Computed values

crystal & symmetry & system & method & remark & result & measured \\
\hline
trigonal RhNi2Ag & P3m1, no. 156 & - & PBEsol & - & calculated density 10.47 g/cm3; mean nearest-neighbour distance 2.509 Å; a-axis lattice constant 2.651 Å; c-axis lattice parameter 8.545 Å; average nearest-neighbor distance at the 12-coordinate Ni site 2.586 Å & - \\
SnBrI & - & free-standing 2D crystal & SevenNet-l3i5 (machine-learned potential) & - & average in-plane Young's modulus of the sheet 13.22 N/m & - \\
rhombohedral Sn3SSe5 & R3, no. 146 & - & PET-OMAD-S+D3(BJ) (machine-learned potential) & - & Voigt–Reuss–Hill shear modulus 20.93 GPa; E_Hill 54.55 GPa; elastic tensor component C11 111.5 GPa; elastic tensor component C12 40.43 GPa; elastic tensor component C13 34.06 GPa; elastic tensor component C33 39.83 GPa & - \\
Pb2Sn2S3Se & Pm & +4.5% shear strain between [010] and [100] & PBEsol & doubtful & longest Sn bond length in the first coordination shell 3.073 Å & - \\
Zr3O & R32 & -3% uniaxial strain along [11-20], other dimensions held & LDA & - & mean nearest-neighbour distance 2.200 Å; min. Zr–1NN distance 2.189 Å; longest Zr bond length in the first coordination shell 2.236 Å & - \\
tetragonal bismuth oxyselenide & I4/mmm, no. 139 & - & PBEsol & - & Voigt–Reuss–Hill shear modulus 34.95 GPa; E_Hill 92.52 GPa; elastic tensor component C11 164.2 GPa; elastic tensor component C12 78.68 GPa; elastic tensor component C13 47.74 GPa & Young's modulus 59.9 GPa \\
tetragonal Hf2NbTiO8 & P-42m, no. 111 & +0.75% biaxial strain in the (001) plane & LDA & doubtful & DOS near EF (about ±0.4 eV) 0.375 states/eV per atom & - \\
Nb4CN3 & P3m1 & -1.5% biaxial strain in the (0001) plane & r2SCAN & - & mean atomic volume 13.4 Å³ per atom & - \\
Al5P2As2Sb & Imm2 & - & SevenNet-l3i5+D3(BJ) (machine-learned potential) & without LO-TO splitting & highest-frequency Γ mode without LO–TO splitting 414 cm-1 & - \\
rhombohedral Zn2AsBr & R3m, no. 160 & - & PBE+D3(BJ) & - & a-axis lattice constant 4.125 Å; c-axis lattice parameter 20.36 Å; calculated density 4.742 g/cm3; mean nearest-neighbour distance 2.440 Å & - \\
zirconium molybdate & - & free-standing 2D crystal, +1.6% uniaxial strain in its plane, at right angles to a shortest lattice vector & PBEsol & doubtful & reciprocal of the direction-averaged inverse hole effective mass 5.925 mₑ & - \\
monoclinic CaPbHfTiO6 & Pm, no. 6 & at 6 GPa & r2SCAN & - & mean atomic volume 12.5 Å³ per atom & - \\
orthorhombic CdZn2S2Te & Imm2, no. 44 & on the lattice of MgZn2S2Te & PBEsol+D3 & - & calculated band gap Eg 0.56 eV & - \\
cubic cadmium selenide & Fm-3m, no. 225 & - & PET-OMAD-S (machine-learned potential) & - & mean atomic volume 22.3 Å³ per atom & CdSe (P63mc): volume 28.05 Å³/atom (diffraction) \\
orthorhombic CdMg3S2Se2 & Cmm2, no. 35 & +0.75% biaxial strain in the (001) plane & PBE & - & mean atomic volume 26.0 Å³ per atom & - \\
tetragonal VNbO4 & P-4m2, no. 115 & - & PBE & - & calculated density 5.605 g/cm3; mean nearest-neighbour distance 1.971 Å; a-axis lattice constant 3.454 Å; c-axis lattice parameter 5.162 Å; average nearest-neighbor distance at the 4-coordinate V site 1.985 Å & - \\
tetragonal KMgAs & P4/nmm, no. 129 & on the lattice of KMgSb & r2SCAN & - & lowest optical phonon frequency at Γ (imaginary shown as negative) 76.71 cm-1 & - \\
orthorhombic Ge2ZrTiO6 & Pmm2, no. 25 & - & LDA & - & lowest optical phonon frequency at Γ (imaginary shown as negative) -182.8 cm-1 & - \\
trigonal InGa5SbAs5 & P3m1, no. 156 & +1% biaxial strain in the (0001) plane & r2SCAN & - & calculated band gap Eg 0.00 eV & - \\
Ru5Ir & P-6m2 & - & PBEsol & - & enthalpy of formation -0.02 eV per atom & - \\
CPb3 & P-4m2 & +1% biaxial strain in the (001) plane & PBEsol & - & a-axis lattice constant 3.598 Å; c-axis lattice parameter 8.409 Å; calculated density 9.664 g/cm3; mean nearest-neighbour distance 2.541 Å; min. C–1NN distance 2.275 Å; longest C bond length in the first coordination shell 2.275 Å & - \\
orthorhombic CaCuOSe & Pmmm, no. 47 & - & PBEsol & - & mean atomic volume 18.2 Å³ per atom & - \\
Tl2PbSnI6 & P4/mmm & - & PET-MAD-S 1.6 (machine-learned potential) & without LO-TO splitting & highest-frequency Γ mode without LO–TO splitting 128 cm-1 & - \\
orthorhombic TiV2NbO8 & Cmm2, no. 35 & - & LAK & doubtful: it includes the strain energy of another functional's geometry & enthalpy of formation -2.93 eV per atom & - \\
stishovite (SiO2) & P42/mnm & -3% uniaxial strain along [100] & HSE06@PBE & - & calculated band gap Eg 7.74 eV & unstrained SiO2 (P42/mnm): optical gap 8.75 eV (single crystal, 290 K, optical absorption threshold) \\
face-centered cubic niobium & - & - & PBEsol & - & DOS near EF (about ±0.2 eV) 1.494 states/eV per atom; average band velocity magnitude at EF 5.141 10⁵ m/s; energy per atom referenced to the P6/mmm structure 137.7 meV/atom & - \\
NbMoCo2 & Cmmm & - & PBEsol & - & calculated density 9.825 g/cm3; mean nearest-neighbour distance 2.621 Å; a-axis lattice constant 5.337 Å; lattice constant b 7.275 Å; c-axis lattice parameter 2.670 Å; average nearest-neighbor distance at the 12-coordinate Nb site 2.637 Å & - \\
tetragonal lithium metathioborate & I-42d, no. 122 & - & PET-OMat-S+D3(BJ) (machine-learned potential) & - & lowest optical phonon frequency at Γ (imaginary shown as negative) 147.1 cm-1 & - \\
tetragonal La2NiTiO6 & P4/mmm, no. 123 & - & AM05 & - & DOS near EF (about ±0.2 eV) 0.202 states/eV per atom & - \\
AgCu2Al & R3m & at 6 GPa & PBEsol & - & DOS near EF (about ±0.2 eV) 0.263 states/eV per atom & - \\
monoclinic TiSiN2O & Cc, no. 9 & at 8 GPa & MACE-MPA-0 (machine-learned potential) & - & mean atomic volume 12.3 Å³ per atom & - \\
hexagonal Zr3Si3P8 & P-6, no. 174 & at 5 GPa & PET-OMat-S (machine-learned potential) & - & mean atomic volume 18.2 Å³ per atom & - \\